According to r²SCAN, the (111) surface of CdIn3GeN5 (space group C222_1) has a surface energy σ of 1.69 J m⁻². According to r²SCAN+rVV10, the (100) surface of RbGaSe2 (space group C2/c) has a surface energy σ of 0.30 J m⁻². According to HSE06, ZrGeTe4 (space group Cmc21) has a computed minimum vertical gap between the valence and conduction bands of 0.70 eV and a computed energy gap including spin-orbit interaction of 0.47 eV. Experiment gives it an optical gap of 0.5 eV (roughly, an indirect gap, at room temperature, from a Tauc plot, on bulk flakes). According to r²SCAN+rVV10, against HSE06's band edges, a H interstitial defect (H_i) in Ag2CdSnTe2Se2 (space group Fmm2) has a formation energy of interstitial H⁺ with the Fermi level at the valence band maximum of 1.16 eV. At the r²SCAN level, the (111) surface of LaCo2Al9 (space group I41/amd) (no spin) shows a surface energy σ of 1.27 J m⁻². According to r²SCAN, Y2Si3O3N4 (space group P2_1) has a net magnetic moment μ of 0.00 μB per atom. According to r²SCAN, LiReO4 (space group P3121) has a G of 4 GPa and an elastic modulus of 10 GPa. According to r²SCAN, Ca2GaAlO5 (space group Ima2) has a net magnetic moment μ of 0.00 μB per atom. According to r²SCAN, Fe2Ni3Al (space group P4/mmm) has a G of 88 GPa and an elastic modulus of 227 GPa. According to r²SCAN, ScHfPt2 (space group Fm-3m) has a mean atomic volume of 18.0 Å3/atom. According to r²SCAN (on a learned potential's structures, which DFT didn't relax again where its forces were small, with any size correction from that potential's own relaxations), Ca2GeO4 (space group Pnma) has a lowest energy barrier for long-range migration of interstitial Cu of 0.39 eV. According to r²SCAN+rVV10, Ba3Bi2Se6 (space group C2/m) has a mean atomic volume of 32.8 Å3/atom. According to r²SCAN+rVV10, Ni12In6TaTe12 (space group P-1) has a net magnetic moment μ of 0.00 μB per atom. According to HSE06, Ba2HfS4 (space group I4/mmm) has a computed bandgap of 1.64 eV. According to r²SCAN, the (001) surface of TmMnFe5Sn6 (space group Cmm2) (slab: large) has a fluorine adsorption energy calculated with the r²SCAN functional of -1.05 eV. At the r²SCAN level, Pb5Zr12N8 (space group P-6m2) shows a net magnetic moment μ of 0.00 μB per atom. At the HSE06 level, RbSr3Cu12O16 (space group C2/m) shows a density ρ of 5.00 g/cm³. At the r²SCAN+rVV10 level, Pr32RuBi15Sb15Te (space group Pm-3m) shows a density ρ of 7.48 g/cm³, a ΔE vs. competing phases of 35 meV per atom and an electronic DOS g(EF) of 0.10 per eV per atom. According to r²SCAN, the (210) surface of Heusler Fe2TiAl has a surface energy σ of 2.15 J m⁻². At the HSE06 level, Sc13NbGe7Se7 (space group R3) shows a density ρ of 5.01 g/cm³ and a ΔE vs. competing phases of 66 meV per atom. At the r²SCAN level, the (110) surface of triclinic CaGe2O5 shows an ionization potential of 6.89 eV. According to r²SCAN, VFe3B4 (space group P2_1/m) has a mean atomic volume of 8.4 Å3/atom. At the r²SCAN level, InSn4Te2 (space group R-3m) shows a density ρ of 5.65 g/cm³, a ΔE vs. competing phases of 41 meV per atom, an atomisation energy per atom of 3.03 eV per atom and an electronic DOS g(EF) of 0.03 per eV per atom. According to r²SCAN+D4, the (0001) surface of 1T-SiTe2 (space group P-3m1) has a vacuum work function of 5.04 eV. At the an optimally tuned hybrid with spin-orbit coupling level, MoTe2O7 (space group P2_1/c) shows a computed bandgap of 4.66 eV. According to r²SCAN, NbAs (space group Pmmn) has a mean atomic volume of 17.4 Å3/atom. When NbAs (I41md) is measured, the volume is 17.39 Å³/atom (diffraction). According to HSE06, Pd4PbP8 (space group P-1) has a computed bandgap of 0.49 eV. According to r²SCAN, the (121) surface of AgAlSnSe4 (space group I-4) has a surface energy σ of 0.47 J m⁻². According to r²SCAN, MgNiRhIn (space group F-43m) has a formation energy from the elements of -0.38 eV per atom. According to r²SCAN, Ag4TiSnS6 (space group P3) has a B0 of 72 GPa. According to r²SCAN+rVV10, CuZn2AlTe4 (space group I-42m) has a density ρ of 5.51 g/cm³, a ΔE vs. competing phases of 0 meV per atom and an atomisation energy per atom of 3.12 eV per atom. According to r²SCAN+rVV10, KBa7Fe3GeS16 (space group Pm) has a G of 18 GPa and an elastic modulus of 47 GPa.